First-principles data

* rhombohedral platinum (R-3m): SCAN calculated band gap 0.00 eV [expt.: Pt (Fm-3m): band gap 0 eV (a metal, no gap)]
* monoclinic HgZn2SeTe2 (P2): HISS (remark: doubtful) calculated band gap 0.80 eV
* monoclinic ordered Cs2.5Rb0.5Au2I (C2/m): DD-r2SCANH calculated band gap 4.43 eV
* MgSnSe2 (R-3m), at 2 GPa: HISS calculated band gap 0.47 eV
* orthorhombic CsAuZnSe2 (Cmme), +1.12% shear strain between [001] and [100]: HSE12 calculated band gap 3.05 eV
* CdBe4S4Se (R3m): r2SCAN+rVV10 calculated band gap 1.25 eV
* tetragonal LaZn2P2 (I4/mmm), on the lattice of LaCu2P2: HSEsol calculated band gap 0.00 eV
* hexagonal Ca3AuAl3Si2 (P-62m): HSE06 calculated band gap 0.00 eV
* rhombohedral tetraaluminium tricarbide, +2.25% shear strain between [1-100] and [0001]: M08-HX calculated band gap 4.55 eV [expt.: unstrained Al4C3 (R-3m): band gap 2.0 eV (approximate value)]
* orthorhombic HfNbTi2C4 (Pmm2): r2SCAN+SOC calculated band gap 0.00 eV
* trigonal GaB2NAs2 (P3m1): LDA (remark: doubtful: the gap is so narrow that the bands may be crossed or inverted) calculated band gap 0.13 eV
* monoclinic NaHTe (P21/m): r2SCAN50+SOC calculated band gap 4.98 eV
* rhombohedral ordered Rb0.5Cs0.5Br (R-3m): BEEF-vdW calculated band gap 4.20 eV
* 2H-CuAlO2 (P63/mmc), +1.6% biaxial strain in the (10-10) plane: HSEsol calculated band gap 3.39 eV
* tetragonal ordered Mg0.75Cd0.125Zn0.125O (P4/mmm): HSE06 calculated band gap 2.96 eV
* Ti2CGe MAX phase (P63/mmc), +0.5% biaxial strain in the (10-10) plane: r²SCAN calculated band gap 0.00 eV [expt.: unstrained Ti2CGe (P63/mmc): band gap 0 eV (a metal, no gap)]
* rhombohedral Ca2CdSO6 (R-3): B3LYP calculated band gap 4.07 eV
* trigonal Mg2PbS3 (P-3m1): HSE06 calculated band gap 1.84 eV
* trigonal PdCuIn2 (P-3m1): HSE06 calculated band gap 0.00 eV
* orthorhombic MgNiO2 (Pmmm), -1.5% uniaxial strain along [001]: DD-RSH-CAM calculated band gap 5.45 eV
* hexagonal HfTaB4 (P6/mmm): WC calculated band gap 0.00 eV
* Ir6SiGe (I-42m), +2.25% uniaxial strain along [001], other dimensions held: HSE06 calculated band gap 0.00 eV
* monoclinic In2BiSbSe4Te2 (Cm): r2SCAN+D3(BJ) calculated band gap 0.37 eV
* rhombohedral FrBe2BO3F2 (R32): r2SCAN+D3(BJ) calculated band gap 6.26 eV